Computed values

According to PBEsol, orthorhombic TiSi$_{2}$O$_{6}$ [#21] (at 2 GPa) has a theoretical energy band gap of 4.35 eV. According to PBE+D3(BJ), WSSe [P-3m1] (-1.2% uniaxial strain along [1-100]) has a theoretical energy band gap of 0.72 eV. Measurements on WSSe (P3m1) find an optical gap of 1.89 eV (film, 1 layer, 4 K, reflectance contrast and photoluminescence). According to HSE06@PBE, monoclinic ordered Sn$_{0.5}$Ge$_{0.5}$Te [#8] (-1% biaxial strain in the (100) plane) (remark: doubtful: the step to a band edge, which was taken from another method's bands, may not hold here) has a theoretical energy band gap of 0.35 eV. At the PBEsol level, trigonal Ga$_{3}$AlP$_{2}$Sb$_{2}$ [#156] shows a theoretical energy band gap of 0.00 eV. According to r2SCAN, LuAgSn [P-62m] has a theoretical energy band gap of 0.00 eV. At the LDA level, tetragonal Pb$_{2}$HfSnO$_{6}$ [#99] shows a theoretical energy band gap of 2.29 eV. At the GW (G₀W₀@PBEsol) level, trigonal HgZn$_{2}$SeTe$_{2}$ [#156] (+4.5% biaxial strain in the (10-10) plane) (remark: doubtful: the gap is so narrow that the bands may be crossed or inverted) shows a theoretical energy band gap of 0.10 eV. At the GW (G₀W₀@PBE) level, orthorhombic AlB$_{2}$N$_{3}$ [#36] (+3.6% shear strain between [010] and [001]) shows a theoretical energy band gap of 5.63 eV.